HSE gives cubic Ag3SeO4F [P-43m, #215] a cell volume per atom of 15.3 Å³/atom. GGA-PBEsol predicts that cubic Laves phase Ir2Y has a cell volume per atom of 17.5 Å³/atom. As measured, it has a volume of 17.75 Å³/atom (diffraction). HSEsol gives tetragonal AlHg2AgTe4 [I-42m, #121] (external pressure of 1.5 GPa) a cell volume per atom of 30.9 Å³/atom. SevenNet-l3i5 (machine-learned potential) predicts that rhombohedral In4BPSb4 [R3m, #160] has a cell volume per atom of 31.6 Å³/atom. r²SCAN gives tetragonal MgCa2NAs [P4/mmm, #123] a cell volume per atom of 19.2 Å³/atom. r2SCAN+rVV10 predicts that CaPbZr2O6 [Imm2] has a cell volume per atom of 13.5 Å³/atom. HSE predicts that monoclinic IrV [C2/m, #12] has a cell volume per atom of 13.4 Å³/atom. As measured, IrV (P4/mmm) has a volume of 14.00 Å³/atom (diffraction). HSE gives tetragonal ordered Hf0.5Zr0.5NbSi [I4mm, #107] a cell volume per atom of 17.8 Å³/atom. GGA-PBEsol predicts that orthorhombic AlGa2NP2 [Imm2, #44] has a cell volume per atom of 16.6 Å³/atom. r²SCAN gives orthorhombic ZnAl5V2 [Cmmm, #65] a cell volume per atom of 14.4 Å³/atom. HSE gives tetragonal SnPdBaSi2 [I4mm, #107] a cell volume per atom of 22.3 Å³/atom. DFT-LDA gives HgSnSe [Cmme] (-1% biaxial strain in the (001) plane) a cell volume per atom of 24.4 Å³/atom. N12 predicts that MgHg4STe4 [Imm2] (-3% uniaxial strain along [001]) has a cell volume per atom of 32.3 Å³/atom. PET-OMAD-S (machine-learned potential) gives cubic RhMo3 [Pm-3n, #223] a cell volume per atom of 14.9 Å³/atom. GGA-PBEsol predicts that tetragonal Sc2BaAs2 [I4/mmm, #139] has a cell volume per atom of 25.7 Å³/atom. r²SCAN gives orthorhombic Mg2BaSe3 [Immm, #71] a cell volume per atom of 26.5 Å³/atom. r2SCAN+D3(BJ)+SOC gives trigonal ordered Cd0.25Zn0.75Se0.5Te0.5 [P3m1, #156] a cell volume per atom of 26.6 Å³/atom. GGA-PBEsol gives tetragonal Mn3Si [P4/mmm, #123] a cell volume per atom of 10.6 Å³/atom. Experiment gives Mn3Si (Fm-3m) a volume of 11.67 Å³/atom (diffraction). HSE12s predicts that hexagonal Pd3Mo [P6_3/mmc, #194] has a cell volume per atom of 14.6 Å³/atom. PET-OMAD-S (machine-learned potential) gives hexagonal TiHf5S6 [P-62m, #189] (ε_biax = -1% in the (0001) plane) a cell volume per atom of 16.1 Å³/atom. rMS-RPBEl gives cubic ScSrBa2 [F-43m, #216] a cell volume per atom of 49.4 Å³/atom. WC predicts that tetragonal HgLi2Br4 [I-42m, #121] (external pressure of 0.5 GPa) has a cell volume per atom of 26.1 Å³/atom. SevenNet-0 (machine-learned potential) gives BaPdSbO6 [P312] a cell volume per atom of 16.1 Å³/atom. r²SCAN gives ScTaO4 [Cmc21] a cell volume per atom of 12.6 Å³/atom.